Calculated properties

| Formula | Space group | System | Theory | Remark | Result | experiment |
|---|---|---|---|---|---|---|
| ScAlO₃ | No. 167 | P = 15 GPa | r²SCAN | - | mean atomic volume 9 A^3/atom | ScAlO3 (Pnma) at ambient pressure: volume 9.30 Å³/atom (293 K, diffraction) |
| CuAg₂Sn | No. 225 | - | PBE | - | lowest q = 0 optical phonon frequency ν_opt (minus sign if imaginary) 80.08 cm^-1 | - |
| hexagonal VB₂ | - | - | r²SCAN | - | ΔEf -0.8 eV per atom | formation enthalpy -203.9 kJ/mol (hexagonal) |
| hexagonal close-packed Rh | - | +1.6% axial strain in the [11-20] direction | MEAM (force field) | - | strain energy 4.376 meV atom⁻¹; longitudinal stress in uniaxial tension (+) or compression (−) 6.244 GPa | - |
| CdAs₂O₆ | No. 162 | under biaxial strain of +0.75% in the (0001) plane | PBEsol | - | calculated Eg (direct) 2.306 eV | - |
| Mg₂AuAg | No. 225 | under biaxial strain of +3% in the (111) plane | PBE | - | calculated electronic band gap 0.0 eV | - |
| Si₆Ge₅Sn | No. 8 | +1.5% shear, axes [010] and [100] | PBE | doubtful: the gap is so narrow that the bands may be inverted | orientationally averaged effective hole mass (harmonic average) 0.108 m_0 | - |
| B20 NiSi | P213 | -1.2% biaxial strain in the (001) plane | PBEsol | - | D_calc 6.499 g/cm^3; mean nearest-neighbor separation 2.338 Å; shortest Ni–neighbor distance in the first coordination shell 2.338 Å; longest Ni–neighbour distance in the first coordination sphere 2.436 Å; out-of-plane strain normal to (001) 1.817 % | unstrained NiSi (B31 (MnP type), Pnma): density 5.86 g/cm³ |
| Y4Fe16B3C | P-6m2 | - | PBE | - | ΔEf -0.2 eV per atom | - |
| InGaO₃ | No. 8 | under biaxial strain of -0.8% in the (010) plane | HSE06+D4 | - | calculated Eg (direct) 3.236 eV | unstrained InGaO3 (β-Ga2O3 type, C2/m): band gap 3.3 eV (approximate) |
| ZrGeO₄ | No. 88 | under biaxial strain of -1.2% in the (110) plane | HSE06@PBE | - | calculated electronic band gap 6.0 eV | - |
| HfZr3O8 | P-4m2 | +4.5% shear strain between [001] and [110] | PBE0@PBE | - | calculated Eg (direct) 6.915 eV | - |
| In₅GaSb₃As₃ | No. 8 | - | PET-MAD-S 1.6 (machine-learned potential) | - | mean atomic volume 31 A^3/atom | - |
| In3NAsSb | P3m1 | - | PBEsol | - | density of states within about 0.4 eV of the Fermi energy 0.154 states/eV per atom | - |
| Ru₃Cu₃Al₂ | No. 166 | - | PET-OMat-S (machine-learned potential) | - | ΔEf -0.1 eV per atom | - |
| InAlSb2 | P3m1 | - | PBEsol | without LO-TO splitting | highest optical phonon frequency at Γ 305 cm^-1 | - |
| α-MnTe | No. 194 | - | LDA | - | mean carrier speed at the Fermi energy 2.960 10⁵ m/s; largest on-site spin moment 3.764 μB | ordered moment 5 μB (NiAs type, for Mn) |
| InGaN₂ | No. 156 | - | GW (G0W0@PBE) | - | calculated Eg (direct) 0.745 eV | In0.5Ga0.5N (alloy, wurtzite, P63mc): band gap 1.75 eV (film, 295 K, optical absorption) |
| Fe₂O₃ | No. 167 | uniaxial [1-100] strain of +1.5%, laterally clamped | CHGNet 0.3.0 (machine-learned potential) | - | strain energy 1.513 meV atom⁻¹; longitudinal stress in uniaxial tension (+) or compression (−) 2.989 GPa | - |
| RbYCr₂O₆ | No. 123 | -3.6% axial strain in the [100] direction | PBE | - | net magnetization 0.4 μ_B/atom | - |
| CoPtNi | No. 156 | - | WC | - | density of states within about 0.2 eV of the Fermi energy 1.142 states/eV per atom; mean carrier speed at the Fermi energy 3.366 10⁵ m/s; DOS spin polarization near EF -69.15 %; largest on-site spin moment 1.831 μB | - |
| AlIn₃N₄ | No. 8 | - | r²SCAN | - | lattice parameter a 12.60 Å; lattice constant b 3.424 Å; c lattice constant 5.955 Å; D_calc 6.247 g/cm^3; mean nearest-neighbor separation 2.021 Å; β (conventional cell) 117.8 degrees | - |
| SrSnS2 | P21/c | - | PBEsol | doubtful | effective mass of electrons 0.23 m_0 | - |
| In2PSb | R3m | - | PET-MAD-S 1.6 (machine-learned potential) | - | second-order elastic constant C44 21.09 GPa | - |
| WReS₂Se₂ | No. 187 | P = 6 GPa | PBE+D3(BJ) | - | DOS spin polarization near EF 8.32 %; largest on-site spin moment 0.330 μB | - |
| PbSn₂O₃ | No. 129 | - | rev-vdW-DF2 | - | lattice parameter a 3.899 Å; c lattice constant 14.88 Å; D_calc 7.234 g/cm^3; mean nearest-neighbor separation 2.267 Å; shortest O–neighbor distance in the first coordination shell 2.257 Å; longest O–neighbour distance in the first coordination sphere 2.314 Å | - |
| SnGe₂SiO₈ | No. 6 | -3% axial strain in the [010] direction | rSCAN | - | orientationally averaged effective hole mass (harmonic average) 1.396 m_0 | - |
| Th₂FeS₅ | No. 15 | collinear AFM, moments changing sign from one (001) plane to the next | PBEsol | - | calculated electronic band gap 0.2 eV | - |
| GeSi₃O₈ | No. 156 | - | r²SCAN+rVV10 | - | calculated electronic band gap 5.4 eV | - |
| HfW2S3Se3 | - | sheet | PBE | - | EA 5.3 eV | - |
| Ca₂ZnN₂ | No. 139 | - | r²SCAN | doubtful: it includes the strain energy of another functional's geometry | ΔEf -0.8 eV per atom | formation enthalpy -378.9 kJ/mol, or -0.7854 eV/atom (powder, high-temperature oxide melt drop solution calorimetry) |
| SnSi₃O₈ | No. 5 | P = 6 GPa | PBEsol | - | mean atomic volume 12 A^3/atom | - |